[r2SCAN+rVV10] pyrochlore Y2Pt2O7: V/N = 12 Å^3/atom
[hybrid DFT (HSE06)] Cs2Ti4O9 (C2/m): V/N = 15 Å^3/atom
[r2SCAN+rVV10] AlTi4Te8 (F-43m): V/N = 27 Å^3/atom
[DFT (r2SCAN)] NdPt3B (P4mm): V/N = 16 Å^3/atom; vs expt.: volume = 16.06 Å³/atom (diffraction)
[DFT (r2SCAN)] Ca15Bi32ZnO64 (C2/m): V/N = 17 Å^3/atom
[DFT (r2SCAN)] ScMgCo4B4 (Pmmn), spin-restricted: V/N = 10 Å^3/atom
[DFT (r2SCAN)] pseudobrookite-type Ti3O5: V/N = 12 Å^3/atom; vs expt.: volume = 10.77 Å³/atom (diffraction)
[r2SCAN+rVV10] Sc4SnTe4 (C2/m): V/N = 28 Å^3/atom
[r2SCAN+rVV10] Nb5Te4 (I4/m): V/N = 22 Å^3/atom; vs expt.: volume = 21.63 Å³/atom (diffraction)
[DFT (r2SCAN)] TbAl4 (Imma): V/N = 19 Å^3/atom
[r2SCAN+U] BaSrFe4O8 (P-31m): V/N = 15 Å^3/atom; vs expt.: volume = 14.62 Å³/atom (diffraction)
[DFT (r2SCAN)] Ba2TiVS6 (P-3m1): V/N = 23 Å^3/atom
[vdW-DF3-opt2] Sb2Te2S (R-3m): V/N = 30 Å^3/atom
[r2SCAN+rVV10] BaSeF6 (R-3m): V/N = 15 Å^3/atom
[r2SCAN+rVV10] 1T-SiTe2: V/N = 28 Å^3/atom
[r2SCAN+U] double perovskite Mn2FeSbO6: V/N = 11 Å^3/atom